* AlN: DFT (PBEsol) (remark: without LO-TO splitting) highest phonon wavenumber at q = 0 (without LO–TO splitting) 713 cm-1; vs expt.: AlN (F-43m): highest zone-centre phonon = 646 cm⁻¹ (film, infrared spectroscopic ellipsometry)
* LaScO₃ (P3m1, no. 156): DFT (PBE) (remark: without LO-TO splitting) highest phonon wavenumber at q = 0 (without LO–TO splitting) 566 cm-1
* TiSiC2 (P63mc): PET-OMat-S (machine-learned potential) (remark: without LO-TO splitting) highest phonon wavenumber at q = 0 (without LO–TO splitting) 766 cm-1
* CoHf₂ (Fm-3m, no. 225): RPBE (remark: without LO-TO splitting) highest phonon wavenumber at q = 0 (without LO–TO splitting) 196 cm-1
* BiSbSe₂Te, free-standing 2D crystal, in-plane εxx = εyy = +2%: DFT (LDA) (remark: without LO-TO splitting) highest phonon wavenumber at q = 0 (without LO–TO splitting) 182 cm-1
* YPtCu4 (F-43m): PET-OMat-S (machine-learned potential) (remark: without LO-TO splitting) highest phonon wavenumber at q = 0 (without LO–TO splitting) 288 cm-1
* TaNb₂VO₁₀ (Pm, no. 6): PET-OMat-S+D3(BJ) (machine-learned potential) (remark: without LO-TO splitting) highest phonon wavenumber at q = 0 (without LO–TO splitting) 974 cm-1
* Si₃C (R3m, no. 160), -3% strain applied along the [0001] axis: PBE+D3(BJ) (remark: without LO-TO splitting) highest phonon wavenumber at q = 0 (without LO–TO splitting) 755 cm-1